Simulation summary

formula & space group & system & theory & volume [Å³ per atom] & measured \\
\hline
monoclinic GaTaAs$_2$Cl$_2$ & Pm & P = 1 GPa & PBE+D3(BJ) & 20.8 & - \\
cubic NdCd & Pm$\bar{3}$m & -1% equibiaxial strain in (110) & DFT-PBEsol & 27.2 & - \\
fcc Mo & - & - & optB88-vdW & 16.0 & Mo (Im-3m): volume 15.58 Å³/atom (diffraction) \\
β-Nb2N & P-31m & - & DFT-PBE & 13.5 & - \\
Sc2O2Te & I4/mmm & +1% uniaxial strain along [001] & PET-OMAD-S (machine-learned potential) & 15.7 & - \\
tetragonal KMgP & P4/nmm & - & DFT-PBE & 25.4 & - \\
orthorhombic ordered Sn$_{0.0625}$Si$_{0.9375}$ & Amm2 & - & DFT-PBEsol & 20.9 & - \\
triclinic In$_2$GaAlSb$_4$ & P1 & - & DFT-PBE & 33.2 & - \\